First-principles data

Compound & Space group & System & Theory & Remark & Result & experiment \\
\hline
AlFe$_2$ & I4/mcm & - & SevenNet-l3i5 (machine-learned potential) & - & volume 13 A^3/atom & - \\
CuGaSeTe & I212121 & - & DFT (r2SCAN) & - & calculated band-gap energy 0.5 eV & CuGaSeTe (I-42d): band gap 1.5 eV (film, optical transmittance and reflectance) \\
In3Al3Sb2As4 & P3m1 & - & hybrid DFT (HSE06) & - & calculated band-gap energy 0.8 eV & - \\
AlInN$_4$Sc$_2$ & R$\bar{3}$m & - & DFT (r2SCAN) & without LO-TO splitting & highest optical phonon frequency at Γ 693 1/cm & - \\
Cu$_2$GeMgTe$_4$ & I$\bar{4}$2m & - & PET-OMat-S+D3(BJ) (machine-learned potential) & - & G$_{VRH}$ 17.78 GPa; polycrystalline Young's modulus (Hill) 47.79 GPa; elastic modulus C$_{11}$ 65.82 GPa; elastic modulus C$_{12}$ 45.22 GPa; elastic modulus C$_{13}$ 43.58 GPa; elastic modulus C$_{33}$ 62.66 GPa & - \\
Sc2SeS2 & Pm & - & r2SCAN+D3(BJ)-ATM & - & volume 23 A^3/atom & - \\
Ca$_2$NiRh$_3$ & R$\bar{3}$m & - & MGGAC & - & density of states N(E) averaged over approximately E$_F$ ± 0.2 eV 0.748 states/eV per atom & - \\
CSbZr$_2$ & P6$_3$/mmc & - & AM05 & - & density of states N(E) averaged over approximately E$_F$ ± 0.2 eV 0.489 states/eV per atom & - \\
C38-type manganese aluminum germanide & - & -2% biaxial strain in the (110) plane & hybrid DFT (HSE06) & - & calculated band-gap energy 0.0 eV & unstrained MnAlGe (P4/nmm): band gap 0 eV (metallic, no gap) \\
Hf$_2$SSe$_2$Te & P3m1 & - & r2SCAN+D3(BJ) & - & lowest zone-center optical phonon frequency (negative if imaginary) 20.30 1/cm & - \\
CdSnGeO5 & C2/c & - & hybrid DFT (HSE06) & - & lattice constant a 6.928 angstrom; b lattice parameter 8.890 angstrom; c lattice constant 7.394 angstrom; volumetric mass density 6.164 g/cm3; average nearest-neighbor distance ⟨d$_{NN}$⟩ 1.863 angstrom; β (conventional cell) 114.8 degrees & - \\
MgPt$_2$ScSr & I$\bar{4}$m2 & - & DFT (PBEsol) & - & formation energy from the elements -0.9 eV atom⁻¹ & - \\
AuInSb & P4/nmm & - & MACE-MPA-0 (machine-learned potential) & without LO-TO splitting & highest optical phonon frequency at Γ 124 1/cm & - \\
Au2GaAlSe4 & I-42m & - & DFT (PBEsol) & - & calculated band-gap energy 0.0 eV & - \\
ordered Cs$_{0.5}$Rb$_{0.5}$H & R3m & - & MACE-MPA-0 (machine-learned potential) & - & G$_{VRH}$ 8.35 GPa; polycrystalline Young's modulus (Hill) 21.11 GPa; elastic modulus C$_{11}$ 24.82 GPa; elastic modulus C$_{12}$ 11.29 GPa; elastic modulus C$_{13}$ 7.33 GPa; elastic modulus C$_{33}$ 32.49 GPa & - \\
PbCaS2 & R-3m & - & WC & - & Debye temperature Θ$_D$ from the average sound velocity 296.4 K & - \\